DFT results

formula; space group; system; method; remark; result; lab value
LuLiO₂; P6₃/mmc; -; SevenNet-l3i5 (machine-learned potential); -; average volume per atom 14 A^3/atom; -
HgCd3S2Se2; R3m; -; HSE06; -; "ρ 5.773 g cm⁻³; average nearest-neighbor distance 2.591 angstrom; length of lattice vector a 4.258 angstrom; c-axis length 41.76 angstrom; first-shell ⟨d⟩ at the Hg site 2.559 angstrom"; -
2H-WSe₂; -; [112̄0] axis strained uniaxially by -1.5%; rev-vdW-DF2; -; "wavenumber of the lowest-lying optical phonon at the Brillouin zone centre (negative if imaginary) 22.84 1/cm; mean κ_lat (T = 300 K) 35.83 W/(m·K); lattice thermal conductivity perpendicular to the c axis at room temperature 52.56 W/(m·K); κL along the c axis at room temperature 2.365 W/(m·K); mean κ_lat of the monoisotopic crystal at room temperature 38.58 W/(m·K)"; unstrained WSe2 (P63/mmc): thermal conductivity = 2.45 W/(m K) (along c, 295 K, time-domain thermoreflectance), thermal conductivity = 40 W/(m K) (in the basal plane, 295 K, time-domain thermoreflectance), thermal conductivity = 2.2 W/(m K) (along c, 295 K, time-domain thermoreflectance)
Ga3AlBAs5; R3m; -; PET-MAD-S 1.6 (machine-learned potential); -; bulk modulus K 73 GPa; -
ZrHf₂Se₄Te₂; P3m1; in the unit cell of ZrPt₂Se₄Te₂; rVV10; -; computed bandgap energy 0.0 eV; -
ScZrSnC; P6̄m2; -; LDA; -; computed bandgap energy 0.0 eV; -
VF₅; P4/n; under an applied pressure of 3 GPa; r2SCAN+D3(BJ); -; average volume per atom 12 A^3/atom; VF5 (Pnma) at ambient pressure: volume = 14.16 Å³/atom (diffraction)
BaSrCrTaO₆; F4̄3m; -; TM; "not the ground state; doubtful"; hole conductivity effective mass (directional harmonic mean) 2.745 m₀; -
BiSeBr; P21/m; on the lattice of BiTeBr; DD-r2SCANH+SOC; -; computed direct band gap 2.093 eV; BiSeBr (Pnma): smallest direct gap = 1.54 eV (film, room-temperature photoluminescence peak)
ZrBr₄; P2/c; -; r2SCAN+rVV10; doubtful: it includes the strain energy of another functional's geometry; formation energy from the elements -1.8 eV atom⁻¹; ZrBr4 (cubic, Pa-3): formation enthalpy = -759 kJ/mol
ZnInGaS4; I-4; on the lattice of ZnInGaSe4; BEEF-vdW; -; wavenumber of the lowest-lying optical phonon at the Brillouin zone centre (negative if imaginary) 80.57 1/cm; -
Cs₂Ag₂Cd₂Te₃Se; C2; -; r2SCAN+D3(BJ)-ATM; -; formation energy from the elements -0.8 eV atom⁻¹; -